Calculated properties

| Compound | Space group | Case | Theory | Remark | Result | experiment |
|---|---|---|---|---|---|---|
| PbSi5N8 | R-3m | - | GFN1-xTB (tight binding) | - | B0 210 GPa | - |
| ZrHf3N4 | C2/m | - | DFT (LDA) | doubtful: it includes the strain energy of another functional's geometry | enthalpy of formation -2.21 eV atom⁻¹ | - |
| Ga-I | - | -1% biaxial strain in the (100) plane | SevenNet-0 (machine-learned potential) | doubtful: it relaxed to a cell whose proportions differ from the given one's by over 8% | atomic volume 20.1 Å³ per atom | unstrained Ga (Cmce): volume = 19.47 Å³/atom (diffraction) |
| ScLaBiFeO6 | R3 | +0.8% biaxial strain in the (0001) plane | mBJ | - | maximum site-projected spin moment 4.107 Bohr magnetons | - |
| Cu2AuIn | F-43m | at 12 GPa | DFT-PBEsol | - | wavenumber of the lowest-lying optical phonon at the Brillouin zone centre (negative if imaginary) 128.3 cm⁻¹ | - |
| WMoP2As2 | Cm | - | DFT (r2SCAN) | - | d_min(As–first shell) 2.282 angstrom; longest As bond length in the first coordination shell 2.619 angstrom | - |
| Mg2C | Fm-3m | - | hybrid DFT (HSE06) | - | computed band gap 1.41 eV | - |
| β-Si3N4 | P6_3/m | - | PBE+D3 | - | effective mass of electrons 0.49 mₑ | Si3N4 (amorphous): electron mass = 0.5 m_e (film, approximate value) |
| In2GaAlS6 | R3 | R3 order with 88% unlike pairs | DFT (LDA) | - | computed band gap 0.62 eV | - |
| YTaO4 | P2_1 | - | MACE-MPA-0 (machine-learned potential) | - | wavenumber of the lowest-lying optical phonon at the Brillouin zone centre (negative if imaginary) 97.90 cm⁻¹ | - |
| BaCaNb2O6 | P4/mmm | -1.5% biaxial strain in the (001) plane | revPBE | doubtful | N(E) within ~0.2 eV of EF 0.258 states/eV per atom | - |
| rutile GeO2 | P4_2/mnm | -1.5% biaxial strain in the (001) plane | DFT-PBE | - | wavenumber of the lowest-lying optical phonon at the Brillouin zone centre (negative if imaginary) 148.1 cm⁻¹; direction-averaged optical dielectric constant 4.496; isotropically averaged refractive index n(λ → ∞) 2.120 | unstrained GeO2 (P42/mnm): electronic permittivity = 4.1 (in the basal plane); unstrained GeO2 (tetragonal, rutile, P42/mnm): refractive index = 2.05 |
| Fe3CoB4 | Pm | -1% uniaxial strain along [001] | DFT (r2SCAN) | - | longest Fe bond length in the first coordination shell 2.198 angstrom; average transverse strain 0.281 % | - |
| WMoS4 | P-3m1 | +0.5% biaxial strain in the (0001) plane | r2SCAN+D3(BJ)+SOC | - | E(ε) − E(0) 0.839 meV per atom; mean in-plane normal stress in the tension-positive convention 1.486 GPa | - |
| TiO2 | P42/nmc | on the lattice of ZrO2 | TASK | - | computed band gap 2.32 eV | unstrained TiO2 (phase not stated): band gap = 3.2 eV (pure) |
| Cu6InBi | Pmm2 | - | DFT-PBE | - | enthalpy of formation 0.09 eV atom⁻¹ | - |
| InGaSe2 | P-6m2 | +1.6% biaxial strain in the (0001) plane, other dimensions held | r2SCAN+D3(BJ) | - | computed Eg (direct) 0.753 eV | - |
| Hf2Zr3O10 | I4/mmm | +2% biaxial strain in the (001) plane | DFT-PBE | - | lattice parameter a 3.678 angstrom; unit cell dimension c 25.33 angstrom; theoretical density 7.662 g/cm³; mean nearest-neighbor separation 2.230 angstrom; d_min(Zr–first shell) 2.236 angstrom; longest Zr bond length in the first coordination shell 2.238 angstrom | - |
| CdZnSn2O6 | R3 | - | DFT-PBE | - | wavenumber of the lowest-lying optical phonon at the Brillouin zone centre (negative if imaginary) 98.97 cm⁻¹ | - |
| Ag2MnSnS4 | I-42m | - | DFT-PBEsol | - | maximum site-projected spin moment 4.085 Bohr magnetons | - |
| AlCu | P4/mmm | - | DFT-PBE | - | atomic volume 13.6 Å³ per atom | AlCu (C2/m): volume = 14.03 Å³/atom (diffraction) |
| ZnSe | P4/nmm | - | PBEsol+D3(BJ) | - | computed Eg (direct) 1.341 eV | ZnSe (F-43m): band gap = 2.69 eV (direct) |
| Sc2InGaO6 | Cm | - | SCAN | doubtful | directional harmonic mean hole mass ⟨1/mh*⟩⁻¹ 1.472 mₑ | - |
| HgInGaTe4 | I-4 | +2.25% biaxial strain in the (001) plane, other dimensions held | DFT-PBE | without LO-TO splitting | ω_max(Γ) 188 cm⁻¹ | - |